Computed values

PBEsol gives AlB2-type TaB2 a bulk modulus of 319 GPa. Experimentally, it has a bulk modulus of 336.3 GPa (AlB2-type hexagonal, powder, equation of state from high-pressure X-ray diffraction).
SevenNet-0 (machine-learned potential) gives monoclinic Ge2OF5 (C2/m) a bulk modulus of 64 GPa.
GFN1-xTB (tight binding) gives trigonal ordered ZrS1.5Se0.5 (P3m1) (remark: doubtful: it relaxed to a cell whose proportions differ from the given one's by over 8%) a bulk modulus of 52 GPa.
PET-OMat-S (machine-learned potential) predicts that rhombohedral BeAu (R-3m) has a bulk modulus of 132 GPa.
PBE gives B1 PbTe a bulk modulus of 38 GPa. Measurements on it find a bulk modulus of 41.1 GPa (single crystal, 303.2 K, from single-crystal elastic constants).
PBE+D3 gives rock-salt CdO a bulk modulus of 125 GPa. As measured, it has a bulk modulus of 140 GPa.
PBEsol predicts that tetragonal AlTiN2 (P4/mmm) has a bulk modulus of 274 GPa.
r2SCAN gives Heusler TiAlRu2 (Fm-3m) a bulk modulus of 228 GPa.
PBE gives cubic TiAs (Fm-3m) a bulk modulus of 117 GPa.
MACE-MPA-0 (machine-learned potential) gives RbAu3Se2 (P-3m1) a bulk modulus of 9 GPa.
PET-MAD-S 1.6 (machine-learned potential) predicts that orthorhombic WTaCN (Pmn21) has a bulk modulus of 290 GPa.
PBEsol gives WNb3 (P4/mmm) (on the lattice of WMo3) a bulk modulus of 303 GPa.
PET-MAD-S 1.6 (machine-learned potential) gives hexagonal AlInO3 (P63/mmc) (at the lattice parameters of InGaO3) a bulk modulus of 161 GPa.
PBEsol predicts that cubic Zr5SiN8 (F-43m) has a bulk modulus of 223 GPa.
EAM (force field) gives Co5Pd (P-3m1) a bulk modulus of 183 GPa.
MEAM (force field) gives orthorhombic NiCo2Mn (Pmma) a bulk modulus of 190 GPa.
PBEsol gives cristobalite-type BAsO4 (I-4) a bulk modulus of 52 GPa. Experiment gives it a bulk modulus of 49 GPa (powder, high-pressure X-ray diffraction).
MACE-MPA-0 (machine-learned potential) predicts that tetragonal Cd2Ni3Pd3N2 (P4mm) (remark: doubtful: it relaxed to a cell whose proportions differ from the given one's by over 8%) has a bulk modulus of 146 GPa.
PET-MAD-S 1.6 (machine-learned potential) predicts that L12 AgPt3 (Pm-3m) has a bulk modulus of 197 GPa.
PBE gives rhombohedral ordered AlP0.5Sb0.5 (R3m) (under an applied pressure of 2 GPa) a bulk modulus of 69 GPa.
MACE-MPA-0+D3(BJ) (machine-learned potential) predicts that MgCd2SeTe2 (Cm) has a bulk modulus of 42 GPa.
MACE-MPA-0 (machine-learned potential) predicts that K2TaVO6 (Fm-3m) has a bulk modulus of 171 GPa.
PBEsol predicts that tetragonal ZrGeN2 (P4/mmm) has a bulk modulus of 198 GPa.
PBE+D3(BJ) predicts that rhombohedral ordered In0.5Ga0.5S (R3m) has a bulk modulus of 32 GPa.
PBE predicts that trigonal GaB2AsSb2 (P3m1) has a bulk modulus of 70 GPa.
PET-OMat-S (machine-learned potential) predicts that Ba4ICl7 (Pm) has a bulk modulus of 27 GPa.
PET-MAD-S 1.6 (machine-learned potential) predicts that orthorhombic MoV3Ti4N4 (Pmm2) has a bulk modulus of 199 GPa.
PBE predicts that trigonal Cd3HgS3Se (P3m1) has a bulk modulus of 50 GPa.
PET-OMAD-S (machine-learned potential) gives IrCu (R-3m) a bulk modulus of 259 GPa.
PBEsol predicts that cubic Mg2Pt (Fm-3m) has a bulk modulus of 76 GPa.
GFN1-xTB (tight binding) predicts that Ge (I4/mmm) has a bulk modulus of 66 GPa. Experiment gives Ge (diamond, Fd-3m) a bulk modulus of 77.2 GPa (298 K).
RPBE gives cubic GaMg3C (Pm-3m) a bulk modulus of 60 GPa.